Compound, Space group, Method, Result, experiment
Ag2ZnSiS4, "Pc, monoclinic", r²SCAN, average linear thermal expansion coefficient at 300 K 9.3 ppm/K; linear thermal expansivity α averaged over the range 300–1000 K 10.1 ppm/K; fully quasi-harmonic thermal expansion coefficient at 300 K 9.7 ppm/K; mode-averaged Grüneisen parameter ⟨γ⟩ at T = 300 K 1.03; thermal pressure coefficient at 300 K 1.8 MPa/K; relative volume increase due to zero-point motion 0.55 % of volume, -
Cd7ZnTe8, F-43m, r2SCAN+rVV10, average linear thermal expansion coefficient at 300 K 5.3 ppm/K; linear thermal expansivity α averaged over the range 300–1000 K 5.6 ppm/K; fully quasi-harmonic thermal expansion coefficient at 300 K 5.6 ppm/K; mode-averaged Grüneisen parameter ⟨γ⟩ at T = 300 K 0.58; thermal pressure coefficient at 300 K 0.69 MPa/K; relative volume increase due to zero-point motion 0.27 % of volume, -
niobium palladium phosphide Nb5Pd4P4, "I4/m, tetragonal", r²SCAN, average linear thermal expansion coefficient at 300 K 8.7 ppm/K; linear thermal expansivity α averaged over the range 300–1000 K 9.3 ppm/K; fully quasi-harmonic thermal expansion coefficient at 300 K 9.2 ppm/K; mode-averaged Grüneisen parameter ⟨γ⟩ at T = 300 K 2.03; thermal pressure coefficient at 300 K 5.1 MPa/K; relative volume increase due to zero-point motion 0.40 % of volume, -
tungsten cobalt boride W2Co21B6, "Fm-3m, cubic", r²SCAN, average linear thermal expansion coefficient at 300 K 7.8 ppm/K; linear thermal expansivity α averaged over the range 300–1000 K 8.8 ppm/K; fully quasi-harmonic thermal expansion coefficient at 300 K 8.1 ppm/K; mode-averaged Grüneisen parameter ⟨γ⟩ at T = 300 K 1.64; thermal pressure coefficient at 300 K 6.0 MPa/K; relative volume increase due to zero-point motion 0.59 % of volume, -
ordered Ga1.5Al0.5O3, "P-1, triclinic", r²SCAN, average linear thermal expansion coefficient at 300 K 5.0 ppm/K; linear thermal expansivity α averaged over the range 300–1000 K 6.6 ppm/K; fully quasi-harmonic thermal expansion coefficient at 300 K 5.0 ppm/K; mode-averaged Grüneisen parameter ⟨γ⟩ at T = 300 K 0.95; thermal pressure coefficient at 300 K 2.7 MPa/K; relative volume increase due to zero-point motion 0.76 % of volume, -
CoNb3S6, P6322, r²SCAN, average linear thermal expansion coefficient at 300 K 9.3 ppm/K; linear thermal expansivity α averaged over the range 300–1000 K 10.1 ppm/K; fully quasi-harmonic thermal expansion coefficient at 300 K 9.6 ppm/K; mode-averaged Grüneisen parameter ⟨γ⟩ at T = 300 K 1.08; thermal pressure coefficient at 300 K 2.2 MPa/K; relative volume increase due to zero-point motion 0.53 % of volume, -
CdInPS, "R3m, rhombohedral", r2SCAN+rVV10, average linear thermal expansion coefficient at 300 K 4.4 ppm/K; linear thermal expansivity α averaged over the range 300–1000 K 5.1 ppm/K; fully quasi-harmonic thermal expansion coefficient at 300 K 4.5 ppm/K; mode-averaged Grüneisen parameter ⟨γ⟩ at T = 300 K 0.58; thermal pressure coefficient at 300 K 0.86 MPa/K; relative volume increase due to zero-point motion 0.40 % of volume, -
GeS2, "I-42d, tetragonal", r²SCAN, average linear thermal expansion coefficient at 300 K 11.5 ppm/K; linear thermal expansivity α averaged over the range 300–1000 K 12.2 ppm/K; fully quasi-harmonic thermal expansion coefficient at 300 K 11.9 ppm/K; mode-averaged Grüneisen parameter ⟨γ⟩ at T = 300 K 0.50; thermal pressure coefficient at 300 K 0.75 MPa/K; relative volume increase due to zero-point motion 0.51 % of volume, GeS2 (amorphous): linear thermal expansion coefficient 14 10⁻⁶/K (293 K)
iron aluminum silicide Fe2Al3Si, "Fd-3m, cubic", r²SCAN, average linear thermal expansion coefficient at 300 K 11.1 ppm/K; linear thermal expansivity α averaged over the range 300–1000 K 12.0 ppm/K; fully quasi-harmonic thermal expansion coefficient at 300 K 11.7 ppm/K; electronic contribution to the CTE -0.2 ppm/K; mode-averaged Grüneisen parameter ⟨γ⟩ at T = 300 K 1.52; thermal pressure coefficient at 300 K 4.3 MPa/K, -
ordered MgTe0.5Se0.5, "I-42d, tetragonal", r2SCAN+rVV10, average linear thermal expansion coefficient at 300 K 5.5 ppm/K; linear thermal expansivity α averaged over the range 300–1000 K 6.3 ppm/K; fully quasi-harmonic thermal expansion coefficient at 300 K 5.7 ppm/K; mode-averaged Grüneisen parameter ⟨γ⟩ at T = 300 K 0.56; thermal pressure coefficient at 300 K 0.73 MPa/K; relative volume increase due to zero-point motion 0.47 % of volume, -
Ti2GaN, P63/mmc, r²SCAN, average linear thermal expansion coefficient at 300 K 8.0 ppm/K; linear thermal expansivity α averaged over the range 300–1000 K 9.3 ppm/K; fully quasi-harmonic thermal expansion coefficient at 300 K 8.3 ppm/K; electronic contribution to the CTE 0.1 ppm/K; mode-averaged Grüneisen parameter ⟨γ⟩ at T = 300 K 1.53; thermal pressure coefficient at 300 K 4.0 MPa/K, -
lanthanum molybdenum oxide La7Mo7O30, "R-3, rhombohedral", r2SCAN+U, average linear thermal expansion coefficient at 300 K 8.2 ppm/K; linear thermal expansivity α averaged over the range 300–1000 K 9.1 ppm/K; fully quasi-harmonic thermal expansion coefficient at 300 K 8.5 ppm/K; mode-averaged Grüneisen parameter ⟨γ⟩ at T = 300 K 1.13; thermal pressure coefficient at 300 K 2.7 MPa/K; relative volume increase due to zero-point motion 0.52 % of volume, -
BaAgSeF, "P4/nmm, tetragonal", r²SCAN, average linear thermal expansion coefficient at 300 K 21.0 ppm/K; mode-averaged Grüneisen parameter ⟨γ⟩ at T = 300 K 1.84; thermal pressure coefficient at 300 K 3.2 MPa/K; relative volume increase due to zero-point motion 0.54 % of volume; volume V at T = 300 K 22.95 Å3/atom; ρ(300 K) 6.21 g/cm3, -
Ta3B2, P4/mbm, r²SCAN, average linear thermal expansion coefficient at 300 K 5.0 ppm/K; linear thermal expansivity α averaged over the range 300–1000 K 5.9 ppm/K; fully quasi-harmonic thermal expansion coefficient at 300 K 5.1 ppm/K; mode-averaged Grüneisen parameter ⟨γ⟩ at T = 300 K 1.51; thermal pressure coefficient at 300 K 4.0 MPa/K; relative volume increase due to zero-point motion 0.44 % of volume, -
MnP-type PtGe, -, r²SCAN, average linear thermal expansion coefficient at 300 K 11.9 ppm/K; linear thermal expansivity α averaged over the range 300–1000 K 12.3 ppm/K; fully quasi-harmonic thermal expansion coefficient at 300 K 13.1 ppm/K; electronic contribution to the CTE 0.1 ppm/K; mode-averaged Grüneisen parameter ⟨γ⟩ at T = 300 K 2.30; thermal pressure coefficient at 300 K 5.6 MPa/K, -
calcium rhodium germanide CaRh2Ge2, "I4/mmm, tetragonal", r²SCAN, average linear thermal expansion coefficient at 300 K 10.5 ppm/K; linear thermal expansivity α averaged over the range 300–1000 K 11.0 ppm/K; fully quasi-harmonic thermal expansion coefficient at 300 K 11.2 ppm/K; mode-averaged Grüneisen parameter ⟨γ⟩ at T = 300 K 1.59; thermal pressure coefficient at 300 K 3.5 MPa/K; relative volume increase due to zero-point motion 0.42 % of volume, -
strontium vanadium oxide SrV3O7, "Pnma, orthorhombic", r2SCAN+U, average linear thermal expansion coefficient at 300 K 8.5 ppm/K; fully quasi-harmonic thermal expansion coefficient at 300 K 8.0 ppm/K; mode-averaged Grüneisen parameter ⟨γ⟩ at T = 300 K 0.24; thermal pressure coefficient at 300 K 0.53 MPa/K; relative volume increase due to zero-point motion 0.86 % of volume; volume V at T = 300 K 13.90 Å3/atom, "SrV3O7 (Pmmn): volume 13.48 Å³/atom (315 K, diffraction)"
yttrium cobalt germanide YCoGe, "Pnma, orthorhombic", r²SCAN, average linear thermal expansion coefficient at 300 K 12.1 ppm/K; linear thermal expansivity α averaged over the range 300–1000 K 12.6 ppm/K; fully quasi-harmonic thermal expansion coefficient at 300 K 12.8 ppm/K; mode-averaged Grüneisen parameter ⟨γ⟩ at T = 300 K 1.47; thermal pressure coefficient at 300 K 3.3 MPa/K; relative volume increase due to zero-point motion 0.45 % of volume, -
intermetallic Ni2TiAl, "Fm-3m, cubic", r²SCAN, average linear thermal expansion coefficient at 300 K 10.8 ppm/K; linear thermal expansivity α averaged over the range 300–1000 K 11.6 ppm/K; fully quasi-harmonic thermal expansion coefficient at 300 K 11.4 ppm/K; electronic contribution to the CTE 0.1 ppm/K; mode-averaged Grüneisen parameter ⟨γ⟩ at T = 300 K 1.87; thermal pressure coefficient at 300 K 5.7 MPa/K, -
SrV2O6, Pnma, r²SCAN, average linear thermal expansion coefficient at 300 K 11.2 ppm/K; linear thermal expansivity α averaged over the range 300–1000 K 12.4 ppm/K; fully quasi-harmonic thermal expansion coefficient at 300 K 12.1 ppm/K; mode-averaged Grüneisen parameter ⟨γ⟩ at T = 300 K 1.02; thermal pressure coefficient at 300 K 2.5 MPa/K; relative volume increase due to zero-point motion 0.69 % of volume, -
ordered LiTa0.125Nb0.875O3, "R3, rhombohedral", r²SCAN, average linear thermal expansion coefficient at 300 K 11.9 ppm/K; linear thermal expansivity α averaged over the range 300–1000 K 13.9 ppm/K; fully quasi-harmonic thermal expansion coefficient at 300 K 12.7 ppm/K; mode-averaged Grüneisen parameter ⟨γ⟩ at T = 300 K 1.35; thermal pressure coefficient at 300 K 4.0 MPa/K; relative volume increase due to zero-point motion 1.09 % of volume, -
titanium niobium oxide TiNb3O6, "R-3, rhombohedral", r2SCAN+U, average linear thermal expansion coefficient at 300 K 4.8 ppm/K; linear thermal expansivity α averaged over the range 300–1000 K 6.0 ppm/K; fully quasi-harmonic thermal expansion coefficient at 300 K 4.9 ppm/K; mode-averaged Grüneisen parameter ⟨γ⟩ at T = 300 K 0.96; thermal pressure coefficient at 300 K 2.3 MPa/K; relative volume increase due to zero-point motion 0.57 % of volume, -
ordered GaAs0.25P0.75, "P-43m, cubic", r²SCAN, average linear thermal expansion coefficient at 300 K 5.6 ppm/K; linear thermal expansivity α averaged over the range 300–1000 K 6.4 ppm/K; fully quasi-harmonic thermal expansion coefficient at 300 K 5.7 ppm/K; mode-averaged Grüneisen parameter ⟨γ⟩ at T = 300 K 0.79; thermal pressure coefficient at 300 K 1.4 MPa/K; relative volume increase due to zero-point motion 0.44 % of volume, -
9R-BaMnO3, "R-3m, rhombohedral", r2SCAN+U, average linear thermal expansion coefficient at 300 K 11.0 ppm/K; linear thermal expansivity α averaged over the range 300–1000 K 12.3 ppm/K; fully quasi-harmonic thermal expansion coefficient at 300 K 11.7 ppm/K; mode-averaged Grüneisen parameter ⟨γ⟩ at T = 300 K 1.50; thermal pressure coefficient at 300 K 3.7 MPa/K; relative volume increase due to zero-point motion 0.75 % of volume, -